According to DFT (PBEsol), monoclinic NaK2H2F in Cm has a volume of 18 Å3/atom.

At the TPSS level, rhombohedral Li2Cd2PBi in R3m shows a N(E) within ~0.2 eV of E_F of 0.043 states/eV per atom.

According to HSE06 hybrid DFT, monoclinic GaAl2InBAs5 in Cm (+3% biaxial strain parallel to (001)) has an a of 21.28 angstrom, a b-axis length of 4.037 angstrom, a unit-cell parameter c of 5.456 angstrom, a D_calc of 4.595 g/cm³, an average nearest-neighbor distance of 2.354 angstrom and a shortest Al nearest-neighbour distance of 2.446 angstrom.

According to MACE-MPA-0 (machine-learned potential), tetragonal intermetallic TiPtPd2 in P4/mmm has a C44 of 112.5 GPa, a ν_H of 0.296, a longitudinal acoustic velocity (polycrystalline average) of 5.208 km s⁻¹, a polycrystalline transverse sound velocity of 2.801 km s⁻¹ and a Debye temperature (elastic) of 375.7 K.

According to r2SCAN meta-GGA, Ag4TiTe4 in I-42m (-4.5% biaxial strain in the (110) plane, other dimensions held) has a strain-induced change in total energy of 40.43 meV atom⁻¹ and an average of the two in-plane principal stresses (tension taken as positive) of -5.519 GPa.

At the DFT (PBEsol) level, Ti2Co2Ag in Immm shows a compression modulus of 161 GPa.

According to r2SCAN meta-GGA, AgHg2InSe2S2 in Fmm2 (remark: doubtful: the gap is so narrow that the bands may be crossed or inverted) has a theoretical band-gap energy of 0.1 eV.

According to r2SCAN meta-GGA, tetragonal rubidium sodium gallium silicide (RbNaGa2Si2) in P4mm has a D_calc of 3.341 g/cm³, an average nearest-neighbor distance of 2.801 angstrom, an a of 4.185 angstrom, a unit-cell parameter c of 8.630 angstrom and an average distance from the Ga site to its 4 nearest neighbors of 2.586 angstrom.

At the r2SCAN meta-GGA level, tetragonal intermetallic Ti5CuAl4 in P4/mmm shows a volume of 16 Å3/atom.

According to SCAN+rVV10, CsNa2LaI6 in R3 has a volume of 44 Å3/atom.

According to GFN1-xTB (tight binding), tetragonal B4P2AsSb in P-4m2 (remark: without LO-TO splitting) has a highest optical phonon frequency at Γ of 749 cm⁻¹.

According to DFT (PBEsol), orthorhombic Al2Ga2N3As in Pmm2 has a formation energy per atom of -0.6 eV per atom.

At the r2SCAN meta-GGA level, monoclinic Cd2Si2P3As in C2 (remark: without LO-TO splitting) shows a highest optical phonon frequency at Γ of 476 cm⁻¹.

According to MACE-MPA-0 (machine-learned potential), NbVSi in P4/nmm has a formation energy per atom of -0.6 eV per atom.

At the r2SCAN meta-GGA level, rhombohedral TeO3 (tellurium(VI) oxide) in R-3c (uniaxial strain ε = +1.5% along [0001]) shows an average Poisson strain of -0.646 %.

At the PET-MAD-S 1.6 (machine-learned potential) level, monoclinic intermetallic Ta2W2Ti in C2/m shows a compression modulus of 160 GPa.

According to r²SCAN+D3(BJ), monoclinic strontium gold nitride (Sr6AuN) in C2/m has a N(E) within ~0.2 eV of E_F of 0.696 states/eV per atom.

According to WC, orthorhombic lutetium aluminum silicide (Lu2AlSi2) in Immm (lattice parameters set to Hf2AlSi2 values) has a N(E) within ~0.2 eV of E_F of 0.428 states/eV per atom.

According to HSE06 hybrid DFT, rhombohedral magnesium cadmium selenide (MgCd4Se5) in R3m (+2.4% biaxial strain in (0001), no Poisson relaxation) has a theoretical E_g^dir of 1.609 eV, a strain-induced change in total energy of 11.30 meV atom⁻¹ and an average of the two in-plane principal stresses (tension taken as positive) of 2.520 GPa.

At the DFT (PBEsol) level, tetragonal magnesium zinc selenide (MgZn4Se5) in I-4 shows a theoretical E_g^dir of 1.485 eV.

According to PET-OMat-S (machine-learned potential), cubic intermetallic Co3PtMn4 in Im-3m has a compression modulus of 207 GPa.

According to HSE06 hybrid DFT, Li5Se in P-62m (on the lattice of Ag5Se) has a N(E) within ~0.2 eV of E_F of 0.270 states/eV per atom.

According to rVV10, monoclinic SnSbTe3 in P21/m (remark: without LO-TO splitting) has a highest optical phonon frequency at Γ of 152 cm⁻¹.

At the PET-OMAD-S+D3(BJ) (machine-learned potential) level, orthorhombic mercury zinc selenide (HgZn2Se3) in Imm2 shows a lowest q = 0 optical phonon frequency ν_opt (minus sign if imaginary) of 30.92 cm⁻¹, an average lattice thermal conductivity at 300 K of 2.223 W/mK and a direction-averaged lattice contribution to the thermal conductivity at 300 K with every element isotopically pure of 2.244 W/mK.

At the PBEsol+D3(BJ) level, In3AlAs4 in Pmm2 shows a volume of 26 Å3/atom.

At the MS2 level, ScInAl2N4 in P2/m (at 2 GPa) shows a theoretical E_g^dir of 2.263 eV.

At the r2SCAN meta-GGA level, RbNaMg2As2 in P4mm shows a formation energy per atom of -0.8 eV per atom.

At the MACE-MPA-0 (machine-learned potential) level, monoclinic Sc4PAsBi2 in P2/m shows a volume of 23 Å3/atom.

According to PET-OMat-S (machine-learned potential), rhombohedral tantalum molybdenum oxide (Ta3MoO6) in R3 (lattice parameters set to V3MoO6 values) (remark: without LO-TO splitting) has a highest optical phonon frequency at Γ of 653 cm⁻¹.

According to DFT-LDA, monoclinic PdSe2 (palladium diselenide) in P21/c (remark: doubtful: it relaxed to a cell whose proportions differ from the given one's by over 8%) has a volume of 20 Å3/atom. In experiments on PdSe2 (Pbca), the volume is 21.20 Å³/atom (diffraction).

At the PET-OMAD-S (machine-learned potential) level, monoclinic potassium thallium indium iodide (K2Tl3InI6) in C2 shows a compression modulus of 15 GPa.

At the DFT (PBEsol) level, rhombohedral francium rubidium silver phosphide (FrRb2Ag3P2) in R-3m shows a theoretical band-gap energy of 1.2 eV.